{"compound": "Ba4SrS5", "space_group": "Immm", "method": "r2SCAN+rVV10", "average vibrational frequency of the barium atoms [1/cm]": 92, "average vibrational frequency of the strontium atoms [1/cm]": 108, "average vibrational frequency of the sulfur atoms [1/cm]": 181}
{"compound": "full-Heusler Fe2TiSi", "system": "p-type carriers", "method": "r2SCAN + SOC", "remark": "The undoped crystal's own electrons and holes change the coefficient by 10 μV/K or more up to 10¹⁸ per cm³ at 600 K and up to 10¹⁹ at 900 K, and the second set's often at heavier doping and lower temperature too. Those values hang on the gap, and on giving electrons and holes the same relaxation time", "S (900 K, doping 1e+18 cm⁻³) [μV/K]": 252, "S (900 K, doping 1e+19 cm⁻³) [μV/K]": 398, "S (900 K, doping 1e+20 cm⁻³) [μV/K]": 323, "S (900 K, doping 1e+21 cm⁻³) [μV/K]": 177}
{"compound": "BaP15", "space_group": "P-1", "system": "at 300 K", "method": "r2SCAN+rVV10", "50% thermal conductivity accumulation frequency at 100 nm grain size [1/cm]": 64, "90% thermal conductivity accumulation frequency at 100 nm grain size [1/cm]": 184}
{"compound": "SrAl2H2", "space_group": "P-3m1, No. 164", "method": "r2SCAN", "average self-force constant of Sr [N/m]": 54, "average self-force constant of Al [N/m]": 140, "average self-force constant of H [N/m]": 60}
{"compound": "MoO2Br2", "space_group": "Cc, No. 9", "system": "n-type carriers", "method": "r2SCAN + SOC", "S (300 K, doping 1e+18 cm⁻³) [μV/K]": -581, "S (300 K, doping 1e+19 cm⁻³) [μV/K]": -382, "S (300 K, doping 1e+20 cm⁻³) [μV/K]": -184, "S (300 K, doping 1e+21 cm⁻³) [μV/K]": -44}
{"compound": "Ba2V2O7", "space_group": "C2/m, No. 12", "system": "n-type carriers", "method": "HSE06 + SOC", "S (300 K, doping 1e+18 cm⁻³) [μV/K]": -700, "S (300 K, doping 1e+19 cm⁻³) [μV/K]": -502, "S (300 K, doping 1e+20 cm⁻³) [μV/K]": -305, "S (300 K, doping 1e+21 cm⁻³) [μV/K]": -127}
{"compound": "layered perovskite Ca3Ti2O7", "method": "r2SCAN", "max. EO coefficient rij [pm/V]": 33.9, "maximum n³r [pm/V]": 370, "max. EO figure of merit n³r/εr (εr parallel to the field) [pm/V]": 4.56}
{"compound": "CrSi2", "space_group": "Fddd, No. 70", "system": "T = 600 K", "method": "r2SCAN", "intragranular κ_lat along the a axis (grain size 100 nm) [W/m·K]": 11, "b-axis lattice thermal conductivity of a single 100 nm grain [W/m·K]": 8.9, "c-axis κph within one 100 nm crystallite [W/m·K]": 12}
{"compound": "Ba3LaBiS6", "space_group": "R-3c, No. 167", "method": "r2SCAN+rVV10", "root-mean-square displacement of Ba along one axis at 0 K [Å]": 0.041, "root-mean-square displacement of La along one axis at 0 K [Å]": 0.037, "root-mean-square displacement of Bi along one axis at 0 K [Å]": 0.033, "root-mean-square displacement of S along one axis at 0 K [Å]": 0.057}
{"compound": "MgTe", "space_group": "F-43m, No. 216", "system": "T = 300 K", "method": "r2SCAN+rVV10", "3rd-order/2nd-order force ratio in percent for thermal displacements with classical statistics": 23, "percentage contribution of four-phonon processes to the scattering of heat-carrying phonons": 19, "percentage contribution of tunneling to thermal conductivity": 1}
{"compound": "Na8SnSb4", "space_group": "Fd-3m", "system": "at 300 K", "method": "r2SCAN+rVV10", "median mean free path of heat-carrying phonons [nm]": 29, "median group velocity of heat-carrying phonons [km/s]": 1.6, "thermal-conductivity-weighted median phonon lifetime [ps]": 14}
{"compound": "ScRhSi", "space_group": "Pnma, No. 62", "method": "r2SCAN", "electrical resistivity along the a axis at 300 K [μΩ-cm]": 73, "ρ (I ∥ b) at 300 K [μΩ-cm]": 31, "ρ (I ∥ c) at 300 K [μΩ-cm]": 48}
{"compound": "TlV5S8", "space_group": "Cm, No. 8", "method": "r2SCAN and PBEsol+U", "remark": "signs depend on the cell's orientation", "e31 component of the piezoelectric stress tensor [C/m2]": 0.11, "e32 component of the piezoelectric stress tensor [C/m2]": 0.02, "e33 component of the piezoelectric stress tensor [C/m2]": -0.10, "e35 component of the piezoelectric stress tensor [C/m2]": -0.13}
{"compound": "AgIn3P2Te2", "space_group": "P-4m2, No. 115", "method": "r2SCAN + SOC", "remark": "The undoped crystal's own electrons and holes change the coefficient by 10 μV/K or more up to 10¹⁹ per cm³ at 600 K and up to 10²⁰ at 900 K, and the second set's often at heavier doping and lower temperature too. Those values, of which some even have their sign reversed, hang on the gap, and on giving electrons and holes the same relaxation time. r2SCAN usually makes a gap too narrow. HSE06 gives these bands a gap of 0.60 eV", "carrier concentration n = p in the undoped material at 300 K [cm^-3]": 1.4e+16, "carrier concentration n = p in the undoped material at 600 K [cm^-3]": 7.1e+17, "carrier concentration n = p in the undoped material at 900 K [cm^-3]": 3.8e+18}
{"compound": "Zn2OS", "space_group": "I-42d", "system": "electrons", "method": "r2SCAN + SOC", "S (900 K, doping 1e+18 cm⁻³) [μV/K]": -427, "S (900 K, doping 1e+19 cm⁻³) [μV/K]": -235, "S (900 K, doping 1e+20 cm⁻³) [μV/K]": -86}
{"compound": "Zn(IO3)2", "space_group": "P2_1, No. 4", "system": "n-type carriers", "method": "r2SCAN + SOC", "maximum power factor per unit relaxation time (PF/τ) at 300 K [×10¹⁰ W/(m K² s)]": 16, "maximum power factor per unit relaxation time (PF/τ) at 600 K [×10¹⁰ W/(m K² s)]": 26, "maximum power factor per unit relaxation time (PF/τ) at 900 K [×10¹⁰ W/(m K² s)]": 32}
{"compound": "GaGeTe", "space_group": "R-3m", "system": "electrons", "method": "r2SCAN + SOC", "remark": "The undoped crystal's own electrons and holes change the coefficient by 10 μV/K or more up to 10¹⁸ per cm³ at 600 K and up to 10¹⁹ at 900 K, and the second set's often at heavier doping and lower temperature too. Those values hang on the gap, and on giving electrons and holes the same relaxation time. r2SCAN usually makes a gap too narrow. HSE06 gives these bands a gap of 0.80 eV", "S (300 K, doping 1e+18 cm⁻³) [μV/K]": -478, "S (300 K, doping 1e+19 cm⁻³) [μV/K]": -285, "S (300 K, doping 1e+20 cm⁻³) [μV/K]": -117, "S (300 K, doping 1e+21 cm⁻³) [μV/K]": -22}
{"compound": "Sr3Al2N4", "space_group": "Pnna, No. 52", "method": "r2SCAN", "αV/3 at 1000 K [ppm/°C]": 10.9}
{"compound": "TbNi2Ge2", "space_group": "I4/mmm, No. 139", "method": "r2SCAN", "root-mean-square displacement of Tb along one axis at 0 K [Å]": 0.034, "root-mean-square displacement of Ni along one axis at 0 K [Å]": 0.046, "root-mean-square displacement of Ge along one axis at 0 K [Å]": 0.040}
{"compound": "NiPt8", "space_group": "I4/mmm, No. 139", "method": "r2SCAN", "density of states at the Fermi energy including spin-orbit interaction [per eV per atom]": 1.39, "spin-orbit-corrected cohesive energy E_coh [eV per atom]": 5.12}
{"compound": "Y2P4O13", "space_group": "C222_1, No. 20", "method": "r2SCAN", "calculated minimum direct energy gap [eV]": 6.43}
{"compound": "Ta6RhIr", "space_group": "Pm-3, No. 200", "method": "r2SCAN", "phonon energy at which the cumulative resistivity at 77 K reaches 50% of its total [meV]": 15}
{"compound": "Ba3Lu4O9", "space_group": "R3, No. 146", "method": "r2SCAN", "remark": "signs depend on the cell's orientation", "second-order NLO tensor element d11 [pm/V]": -1.94, "second-order NLO tensor element d31 [pm/V]": -0.06, "second-order NLO tensor element d22 [pm/V]": -0.02, "second-order NLO tensor element d33 [pm/V]": 0.02}
{"compound": "CaPdIrO6", "space_group": "P-31c", "system": "at 600 K", "method": "r2SCAN", "lattice thermal conductivity along the a axis [W/m·K]": 6.0, "κL along b [W/m·K]": 6.0, "κph ∥ c [W/m·K]": 2.1}
{"compound": "orthorhombic CaHfO3", "method": "r2SCAN", "ωLO,max [1/cm]": 718}
{"compound": "ScCoAl5", "space_group": "P4/mmm, No. 123", "method": "r2SCAN", "atomic volume [Å^3/atom]": 15.9}
{"compound": "ZnRuO4", "space_group": "P2/c", "method": "r2SCAN", "average vibrational frequency of the zinc atoms [1/cm]": 165, "average vibrational frequency of the ruthenium atoms [1/cm]": 262, "average vibrational frequency of the oxygen atoms [1/cm]": 436}
{"compound": "Ag2SiTe3", "space_group": "Cc, No. 9", "method": "r2SCAN + SOC", "remark": "The undoped crystal's own electrons and holes change the coefficient by 10 μV/K or more up to 10¹⁸ per cm³ at 600 K and up to 10¹⁹ at 900 K, and the second set's often at heavier doping and lower temperature too. Those values hang on the gap, and on giving electrons and holes the same relaxation time. r2SCAN usually makes a gap too narrow. HSE06 gives these bands a gap of 0.94 eV", "carrier concentration n = p in the undoped material at 300 K [cm^-3]": 4.3e+13, "carrier concentration n = p in the undoped material at 600 K [cm^-3]": 5.8e+16, "carrier concentration n = p in the undoped material at 900 K [cm^-3]": 1.3e+18}
{"compound": "Eu3As2S8", "space_group": "R-3c, No. 167", "method": "r2SCAN+rVV10", "vibrational contribution to the free energy at 50 K [meV/atom]": 33, "vibrational contribution to the free energy at 100 K [meV/atom]": 28, "vibrational contribution to the free energy at 200 K [meV/atom]": 7, "vibrational contribution to the free energy at 298 K [meV/atom]": -24, "vibrational contribution to the free energy at 600 K [meV/atom]": -162, "vibrational contribution to the free energy at 1000 K [meV/atom]": -404}
{"compound": "layered perovskite Na2La2Ti3O10", "method": "r2SCAN", "atomic volume [Å^3/atom]": 12.4, "experimental value": "volume 12.36 Å³/atom (diffraction)"}
{"compound": "Ga2Se3", "space_group": "I41md", "method": "r2SCAN+rVV10", "specific heat capacity at constant volume cV (T = 298 K) [J/g·K]": 0.312}
{"compound": "CaZn2Sb2", "space_group": "P-3m1, No. 164", "system": "p-type carriers", "method": "r2SCAN + SOC", "remark": "The undoped crystal's own electrons and holes change the coefficient by 10 μV/K or more up to 10¹⁹ per cm³ at 300 K, up to 10¹⁹ at 600 K and up to 10²⁰ at 900 K, and the second set's often at heavier doping and lower temperature too. Those values, of which some even have their sign reversed, hang on the overlap, and on giving electrons and holes the same relaxation time. r2SCAN can close a real gap. HSE06 gives these bands a gap of 0.27 eV", "maximum power factor per unit relaxation time (PF/τ) at 300 K [×10¹⁰ W/(m K² s)]": 3.9, "maximum power factor per unit relaxation time (PF/τ) at 600 K [×10¹⁰ W/(m K² s)]": 9.6, "maximum power factor per unit relaxation time (PF/τ) at 900 K [×10¹⁰ W/(m K² s)]": 16}